Computed values

DFT (r2SCAN) run on NaZrO3 (C2/m) finished: calculated band gap = 3.65 eV
PBE0 run on chalcopyrite ZGP finished: volume = 20.1 Å³ per atom [experimental value: volume = 20.05 Å³/atom (diffraction)]
hybrid DFT (HSE06) run on Ta₄Au (I4/m, no. 87), ε_biax = +1% in the (110) plane finished: volume = 18.1 Å³ per atom
hybrid DFT (HSE06) run on ReIr₅ (Cmmm, no. 65) finished: density of states within about 0.2 eV of the Fermi level = 0.571 states/eV per atom, shear modulus (Hill average) = 254.8 GPa, Young's modulus (Hill average) = 629.7 GPa, Poisson's ratio (Hill average) = 0.236, longitudinal speed of sound in a polycrystal = 5.711 km/s, transverse speed of sound in a polycrystal = 3.358 km/s
DFT (r2SCAN) run on Sc₂O₂Se (P-3m1, no. 164) finished: energy of formation = -3.23 eV per atom
hybrid DFT (HSE06) run on Al₃InP₂Sb₂ (Cm, no. 8) finished: volume = 25.8 Å³ per atom
DFT (r2SCAN) run on Sr₂Al₃GaS₄Se₄ (Pm, no. 6) finished: mean electronic relative permittivity = 4.699, long-wavelength refractive index (mean over directions) = 2.168
Stillinger-Weber (force field) run on Cd₃HgS₄ (P-43m, no. 215) finished: volume = 24.9 Å³ per atom